First-principles data

1. TiCrC2 [R-3m]: PET-OMat-S (machine-learned potential) average volume per atom 9.3 Å³/atom
2. YScGaN3 [Imm2]: PET-OMat-S (machine-learned potential) (remark: without LO-TO splitting) highest-frequency Γ mode without LO–TO splitting 568 1/cm
3. B1 calcium monotelluride: r2SCAN average volume per atom 32.6 Å³/atom [measured: volume = 31.93 Å³/atom (diffraction)]
4. SrSiSb [R3], at a pressure of 0.5 GPa: PBEsol lattice parameter along the a axis 10.26 Å, c-axis lattice parameter 11.36 Å, mass density 4.574 g/cm3, ⟨dNN⟩ 2.752 Å, minimum first-shell distance around Sr 3.098 Å, distance from Sr to its farthest first-shell neighbor 3.749 Å
5. Cu2GeHfO4 [P-3m1]: MACE-MPA-0 (machine-learned potential) softest optical mode frequency at q = 0 (negative if unstable) -44.28 1/cm
6. Hf2Zr3TiN6 [P3m1]: PW91 (remark: doubtful: it includes the strain energy of another functional's geometry) ΔEf -1.75 eV atom⁻¹
7. Mo2Se3Te [P3m1], -0.8% (0001) biaxial strain: PBEsol0 theoretical smallest direct gap 2.396 eV [measured: Mo2Se3Te (alloy, P63/mmc): optical gap = 1.42 eV (1 layer, photoluminescence peak)]
8. Fe5B2Sn [I4/mcm]: PBE magnetization M 1.11 μB/atom
9. SrPd2As2 [I4/mmm], +1% (001) biaxial strain: PBEsol average volume per atom 19.7 Å³/atom
10. B2 iron rhodium: PBE K0 199 GPa
11. BiRuFe2O6 [R3]: r2SCAN average DOS within approximately ±0.2 eV of the Fermi level 0.491 states/eV per atom, spin polarization around the Fermi energy -99.02 %, maximum site-projected spin moment 3.917 μB
12. Ba4MgZnAs4 [I222], -2.25% (001) biaxial strain: PBE distance from As to its farthest first-shell neighbor 2.668 Å, lattice strain perpendicular to the (001) planes 1.562 %